compound & space group & case & experimental value & method & remark & result \\
\hline
MgCdSTe & Cm & Al substituting for Cd, under -0.5% of biaxial strain in the (11-20) plane (on the ordered crystal's own axes), 11.1% Al & - & TPSS & - & theoretical widest gap near the Fermi level 1.027 eV; theoretical gap between filled and empty levels 0.000 eV \\
beta-ZrSi & Cmcm & (010) surface, 14.9 Å film & - & PBE & - & work function 3.23 eV \\
L10 CuNi & P4/mmm & Al substituting for Ni, 1 in 16 & - & PBEsol & doubtful & density of states within about 0.4 eV of the Fermi level 0.974 states/eV per atom \\
ZnTe & P63mc & (10-10) surface, 11.1 Å film & ZnTe (F-43m): surface energy = 0.56 J/m² ((110) face, fracture energy, fracture experiments) & LDA & doubtful: it includes the strain energy of another functional's geometry & surface energy 0.49 J/m2 \\
cubic PbCsBr3 & - & - & volume = 40.45 Å³/atom (diffraction) & PBEsol & - & volume 40.7 Å³/atom \\
orthorhombic PdSe2(100) & - & 12.6 Å slab & - & PBE & - & mean distance to the nearest neighbour 2.481 Å; distance between the film's outermost nuclei 11.02 Å; shortest distance between two atoms 2.407 Å \\
Sn2GeSi(11-20) & R3m & 4.2 Å slab, dangling bonds saturated with H & - & LDA & - & ionization potential 5.11 eV \\
BSb & Fmm2 & 2D sheet, 3-layer & - & LDA & doubtful: the cells may differ in a second way, such as a distortion that only some of them made, so their differences needn't come from the stated change & electron affinity 4.90 eV \\
tantalum tungsten titanium carbide TaWTi6C8 & P2/m & - & - & SevenNet-l3i5 (machine-learned potential) & - & bulk modulus 259 GPa \\
indium aluminum oxide InAlO3 & R3m & (11-20) face, 11.5 Å slab & - & HSEsol & - & ionization potential 7.46 eV \\
PbMgSeTe & R3m & - & - & LDA & - & elastic Debye temperature 229.7 K \\
hafnium tin sulfide Hf2SnS6 & - & V(Hf)^× in a sheet, supercell of 27 atoms & - & PBEsol & doubtful & ionization potential 6.45 eV \\
Sr3AlN3 & P63/m & - & - & PBEsol & - & lattice constant a 7.552 Å; lattice constant c 5.333 Å; density 4.184 g/cm³; mean distance to the nearest neighbour 2.142 Å; mean distance from Al to its 3 nearest neighbours 1.853 Å \\
GeSb2Te4 & R-3m & Sn(Sb), 1 out of 8 & - & PET-OMat-S (machine-learned potential) & - & substitution energy -0.29 eV \\
barium strontium zirconium oxide BaSrZr2O6 & Cmcm & - & - & r²SCAN & - & formation energy -3.64 eV/atom \\
Be2PI & R3m & 2D sheet, 1 ML & - & r²SCAN+D3(BJ)-ATM & doubtful & electron affinity 3.38 eV \\
hafnium zirconium carbide Hf4ZrC5 & C2/m & Hf(i)^×, supercell of 30 atoms & - & PBEsol & - & density of states within about 0.4 eV of the Fermi level 0.225 states/eV per atom \\
AlGa3P2As2(010) & Cm & 8.0 Å slab & - & PBEsol+D3 & - & electron affinity 4.04 eV \\
gallium aluminum nitride Ga3AlN4 & Pm & V(N)^× (site 1 of 4), supercell of 32 atoms & - & LDA & doubtful & net spin moment of the cell 0.397 μB; largest spin moment on one atom 0.051 μB \\
WNiSrBaO6 & F-43m & - & - & PBE & - & formation energy -2.36 eV/atom \\
GaInSeTe & P3m1 & 2D sheet, 3-layer & - & PBE+D3(BJ) & - & cleavage energy 0.43 J/m2 \\
Ta & - & (110) surface slab, thickness ~9 Å, Mo replacing the outermost Ta atoms & - & PBEsol & - & density of states within about 0.2 eV of the Fermi level 0.962 states/eV per atom \\
Cu2ScGaO4 & P-3m1 & - & - & SevenNet-0 (machine-learned potential) & - & formation energy -1.86 eV/atom \\
Hf2ZrCN2 & P-3m1 & - & - & PET-OMat-S (machine-learned potential) & - & elastic constant C44 165.1 GPa; Poisson's ratio (Hill average) 0.242; longitudinal speed of sound in a polycrystal 6.287 km/s; transverse speed of sound in a polycrystal 3.668 km/s; elastic Debye temperature 527.2 K \\
Si6CGe5 & Pmm2 & Sb substituting for Si (site 2 of 4), 1 in 12 & - & revPBE & - & theoretical gap between filled and empty levels 0.000 eV \\
Sn2Si5C & P-42m & - & - & LDA & - & density of states within about 0.4 eV of the Fermi level 0.331 states/eV per atom \\
HfTaPd2Si4 & Pm & Pt substituting for Pd (site 1 of 2), under -1% of biaxial strain in the (100) plane (on the ordered crystal's own axes), 12.5% Pt & - & PBE & - & density of states within about 0.4 eV of the Fermi level 0.378 states/eV per atom \\
magnesium zinc oxide MgZnO2 & P4/mmm & (110) face, 4.3 Å slab & - & PBE & - & electron affinity 3.44 eV \\
V2S3Te & P3m1 & - & - & PBE+D3(BJ) & - & density of states within about 0.4 eV of the Fermi level 0.596 states/eV per atom; spin polarisation near the Fermi level -27.17 %; largest spin moment on one atom 0.747 μB \\
TiVO4 & P-421m & - & - & SevenNet-0 (machine-learned potential) & - & volume 10.6 Å³/atom \\
B1 RbCl(001) & - & 19.6 Å slab & RbCl (Fm-3m): electron affinity = 0.5 eV (film, photoelectric yield with synchrotron radiation) & PBE0@PBE & - & electron affinity 0.63 eV \\
HgPb2SnSeTe3 & Pm & - & - & LDA & - & energy of mixing from Pb3HgSeTe3 and Sn3HgSeTe3 in the Amm2 structure -2.629 meV/atom \\